According to DFT-PBEsol, As2Hf3S3 in P-62m has a volume of 20 Å³/atom.
At the MACE-MPA-0 (machine-learned potential) level, vanadium cobalt nitride (VCo3N) in Pm-3m shows a volume of 10 Å³/atom.
At the DFT-r2SCAN level, the Mg-Cd compound Mg5Cd in P-62m shows a volume of 22 Å³/atom.
At the PET-OMat-S (machine-learned potential) level, monoclinic aluminum niobate in C2/m shows a volume of 12 Å³/atom.
According to DFT-PBE, scandium indium nitride (Sc5InN6) in C2/m has a volume of 12 Å³/atom.
According to PET-OMat-S (machine-learned potential), CsI in Fm-3m has a volume of 61 Å³/atom. As measured, CsI (Pm-3m) has a volume of 47.62 Å³/atom (diffraction).
According to DFT-r2SCAN, Si (silicon) has a volume of 20 Å³/atom. When Si (Fd-3m) is measured, the volume is 20.02 Å³/atom (diffraction).
According to DFT-PBEsol, ordered Cd0.5Zn0.5Sn0.5Ge0.5O3 in R3 has a volume of 11 Å³/atom.